DFT results

compound; symmetry; theory; result; expt.
LiAuO2H2; Ibam; HSE06; computed minimum direct energy gap 2.18 eV; -
Zn2GeSe4; I-4; HSE06; computed minimum direct energy gap 2.05 eV; -
RuSi4P4; P1; r²SCAN+rVV10; computed minimum direct energy gap 1.96 eV; -
2H-copper(I) aluminate; -; HSE06; computed minimum direct energy gap 3.94 eV; -
InTlI2; R-3m; HSE06+D3; "computed minimum direct energy gap 1.91 eV; calculated density 5.87 g/cm³; energy relative to competing phases 42 meV atom⁻¹"; -
La2CBr2; R-3m; HSE06+D3; "computed minimum direct energy gap 1.01 eV; calculated density 5.56 g/cm³; energy relative to competing phases 166 meV atom⁻¹"; -
PbTl3Cl5; P212121; HSE06; computed minimum direct energy gap 4.10 eV; -
Sb2PoTe2; R-3m; HSE06; computed minimum direct energy gap 0.08 eV; -
Rb2NaH6B; P3m1; HSE06; computed minimum direct energy gap 4.25 eV; -
NaGeSbO5; C2/c; HSE06; computed minimum direct energy gap 4.14 eV; -
trigold nitride; Pm-3m; HSE06; computed minimum direct energy gap 1.76 eV; -
AgSbS2; Fd-3m; HSE06; computed minimum direct energy gap 1.76 eV; AgSbS2 (miargyrite, monoclinic, Cc): band gap 1.72 eV (powder, diffuse reflectance spectroscopy)